Calculated properties

Q: What does r2SCAN meta-GGA give for orthorhombic CoHfNiZr (Amm2) (-1% isotropic strain within the (001) plane)?
A: The V/N is 15.9 A^3/atom.

Q: What does r2SCAN meta-GGA give for tetragonal BeCu$_2$ (I4/mmm)?
A: The V/N is 10.2 A^3/atom.

Task: estimate the rVV10 result for monoclinic PtS$_2$Se$_2$W (C2/m).
Answer: V/N 21.3 A^3/atom

Task: estimate the DFT (PBEsol) result for tetragonal Ag$_2$CoSe$_4$Sn (I$\bar{4}$) (remark: not the ground state).
Answer: V/N 24.8 A^3/atom

Q: What does PET-MAD-S 1.6 (machine-learned potential) give for trigonal ordered K$_{0.5}$Li$_{0.5}$BeP (P$\bar{3}$m1)?
A: The V/N is 17.3 A^3/atom.

Q: What does vdW-DF give for monoclinic AgInMgTe$_3$ (Cm)?
A: The V/N is 36.8 A^3/atom.

Task: estimate the r2SCANh result for SiSn (P63mc) (+1% biaxial strain in the (0001) plane).
Answer: V/N 27.4 A^3/atom

Q: What does PET-MAD-S 1.6 (machine-learned potential) give for Ga4NP3 (Pmm2)?
A: The V/N is 17.7 A^3/atom.

Task: estimate the DFT (PBEsol) result for cubic NNi$_3$Sn (Pm$\bar{3}$m) (-3% isotropic strain within the (111) plane).
Answer: V/N 11.2 A^3/atom

Task: estimate the r2SCAN meta-GGA result for rhombohedral ClCsF$_6$ (R$\bar{3}$m) (remark: doubtful: two programs disagree under PBEsol).
Answer: V/N 17.9 A^3/atom

Task: estimate the DFT (PBEsol) result for ZnHgWO4 (Cc).
Answer: V/N 14.7 A^3/atom

Task: estimate the r2SCAN meta-GGA result for trigonal BaBiO$_6$P (P312).
Answer: V/N 14.6 A^3/atom

Q: What does AM05 give for monoclinic AsIn$_3$S$_3$ (Cm)?
A: The V/N is 28.5 A^3/atom.

Q: What does HSEsol give for Ba4PBiO (I4mm)?
A: The V/N is 33.8 A^3/atom.

Task: estimate the HSE06 hybrid DFT result for orthorhombic In$_2$Te (Cmcm) (+2% isotropic strain within the (100) plane).
Answer: V/N 32.1 A^3/atom

Q: What does DFT (PBEsol) give for tetragonal Mo$_8$W (I4/mmm) (+2.4% isotropic strain within the (100) plane)?
A: The V/N is 15.9 A^3/atom.

Task: estimate the BLYP result for trigonal Cu$_2$NiO$_2$ (P$\bar{3}$m1).
Answer: V/N 10.7 A^3/atom

Q: What does PBEsol+D3 give for tetradymite-type Te2Bi2Se (R-3m)?
A: The V/N is 31.3 A^3/atom.

Task: estimate the vdW-DF-cx result for rhombohedral ordered PbS$_{0.8}$Se$_{0.2}$ (R$\bar{3}$m).
Answer: V/N 26.4 A^3/atom

Q: What does DFT (PBEsol) give for calcio-olivine (calcium orthosilicate)?
A: The V/N is 13.6 A^3/atom.
As measured, it has a volume of 13.72 Å³/atom (diffraction).

Q: What does r2SCAN+rVV10 give for RbPtO6Cl (P312) (+1% uniaxial strain along [0001])?
A: The V/N is 14.5 A^3/atom.

Q: What does DFT (PBEsol) give for tetragonal AgCuFrPo$_2$ (I$\bar{4}$m2)?
A: The V/N is 31.9 A^3/atom.

Q: What does DFT (PBEsol) give for orthorhombic ordered MgS$_{0.25}$Te$_{0.75}$ (Amm2)?
A: The V/N is 30.3 A^3/atom.

Q: What does r2SCAN+SOC give for rhombohedral ordered Ga$_{0.5}$Al$_{1.5}$PBi (R3m) (-1.5% isotropic strain within the (0001) plane)?
A: The V/N is 25.3 A^3/atom.